Computed values

bismuth oxytelluride [#139] ((100) in-plane biaxial strain of +1.6%) was studied in SCAN+rVV10, where its volume equals 20 Å³ per atom.

Sn2Te3 [P1] was studied in r2SCAN, where its calculated smallest direct gap equals 0.790 eV.

CoFeVSi [#93] was studied in r2SCAN (remark: doubtful: it includes the strain energy of another functional's geometry), where its formation energy equals -0.3 eV per atom.

Mg2Hf2Mn [I4/mmm] was studied in PBEsol+DMFT, where its largest lasting moment of a d shell in the paramagnet equals 0.143 μB, its largest instantaneous moment of a d shell equals 1.792 μB and its mass enhancement of the quasiparticles equals 1.084.

Within r2SCAN, Al3Cr4 [#139] ((001) in-plane biaxial strain of +1.6%) (remark: doubtful) is found to have a strain normal to the (001) plane of -1.102 %.

Within r2SCAN, Cu5Al2Ni [#47] is found to have a volume of 12 Å³ per atom.

Within r2SCAN+D3(BJ), C10H11NTe [#2] (pressurized to 4 GPa) is found to have a calculated band gap of 2.6 eV.

Within vdW-DF3-opt1, Al4NiRu2 [#166] is found to have a volume of 14 Å³ per atom.

Within PBEsol, SnAg4Mn [#160] is found to have a density of states within about 0.4 eV of the Fermi level of 0.336 states/eV per atom and a largest spin moment on one atom of 4.414 μB.

BiSbTe2O7 [#15] was studied in HSE06, where its energy relative to the C2 order equals 6.605 meV/atom.

SrLi2K2P2 [#166] ((0001) in-plane biaxial strain of -2%) was studied in PBEsol, where its volume equals 29 Å³ per atom.

Within TPSS, In2AuNi3 [#191] (ε_biax = -2.4% in the (0001) plane, all other strains zero) is found to have a density of states within about 0.2 eV of the Fermi level of 0.772 states/eV per atom, an energy relative to the unstrained cell of 21.69 meV/atom and a mean in-plane stress, positive in tension of -8.719 GPa.

ordered Rb0.5Li0.5AgSe [#12] was studied in PBEsol, where its hole mass (harmonic mean over directions) equals 0.601 m_e, its shear modulus (Hill average) equals 6.83 GPa, its Young's modulus (Hill average) equals 17.01 GPa, its Poisson's ratio (Hill average) equals 0.246 and its longitudinal speed of sound in a polycrystal equals 2.181 km/s.

C14H18Ag2Cl4N2 [#12] ((001) in-plane biaxial strain of +1.5%) was studied in HISS, where its calculated band gap equals 1.8 eV.

Within PBEsol, Bi4Se3 [#12] is found to have a density of 8.427 g/cm³, a mean distance to the nearest neighbour of 2.941 Å, a lattice constant a of 7.228 Å, a lattice constant b of 4.183 Å, a lattice constant c of 14.19 Å and a β of the conventional cell of 99.70 °.

Within r2SCAN+SOC, Ga2Ag6Ca [#123] (remark: doubtful: the k-mesh, or the interpolation on it, may be too coarse) is found to have a density of states within about 0.2 eV of the Fermi level of 0.276 states/eV per atom.

Within OFR2, YScCSe [P63mc] is found to have a formation energy of -1.3 eV per atom.

C3H3N7O3 [#2] ((100) in-plane biaxial strain of -1.6%) was studied in PET-MAD-S 1.6+D3(BJ) (machine-learned potential), where its volume equals 10 Å³ per atom. Experimentally, unstrained C3H3N7O3 (P-1) has a volume of 10.86 Å³/atom (150 K, diffraction).

Within PBEsol+DMFT, NiCoYAs2 [#129] is found to have a calculated band gap of 0.0 eV.

Within HSE06, InCuAg2S4 [#121] (remark: doubtful: it includes the strain energy of another functional's geometry) is found to have a formation energy of -0.2 eV per atom.

YCa3 [#65] (pressurized to 8 GPa) was studied in r2SCAN, where its volume equals 31 Å³ per atom.

Within WC, InCoMn2N [#123] ((001) in-plane biaxial strain of +2%) is found to have a magnetic moment of 0.7 μB per atom.

PbGe2Br6 [C2/m] was studied in rSCAN, where its onset of strong absorption (10 per μm) equals 3.440 eV, its reflectance at 589 nm equals 19.61 %, its refractive index at 589 nm equals 2.590, its extinction coefficient at 589 nm equals 0.000, its refractive index at 193 nm equals 1.216 and its extinction coefficient at 193 nm equals 2.353.

Within PET-OMat-S (machine-learned potential), GaZnTi6 [#200] ((001) in-plane biaxial strain of +1.5%) is found to have an energy relative to the unstrained cell of 5.930 meV/atom and a mean in-plane stress, positive in tension of 3.729 GPa.

W2V2SSe7 [P3m1] was studied in r2SCAN+D3(BJ), where its volume equals 20 Å³ per atom.

Within r2SCAN+rVV10, a two-dimensional structure of ordered MoSSe0.5Te0.5 (in-plane strain: +1.6%, biaxial) is found to have a calculated smallest direct gap of 1.404 eV.

Within HSE06+D3, PdN2F14 [#87] ((001) in-plane biaxial strain of +4.5%) is found to have a calculated smallest direct gap of 4.714 eV, an energy relative to the unstrained cell of 2.156 meV/atom and a mean in-plane stress, positive in tension of 0.975 GPa.

MoV5C4 [#83] was studied in PBEsol, where its bulk modulus equals 313 GPa.

LiAl2TaO6 [R-3] was studied in BEEF-vdW, where its formation energy equals -2.8 eV per atom.

RhSeBr [#156] (in the RhTeBr lattice) was studied in BEEF-vdW, where its elastic constant C33 equals 6.67 GPa, its elastic constant C44 equals 3.11 GPa and its Poisson's ratio (Hill average) equals 0.177.

barium titanium selenide [#156] (+3% [0001]/[11-20] shear strain) was studied in PET-OMat-S (machine-learned potential), where its energy relative to the unstrained cell equals 1.913 meV/atom and its shear stress equals 0.755 GPa.

Within PBEsol+DMFT, CsCl-type InRh is found to have a largest lasting moment of a d shell in the paramagnet of 0.084 μB, a largest instantaneous moment of a d shell of 1.143 μB and a mass enhancement of the quasiparticles of 1.139.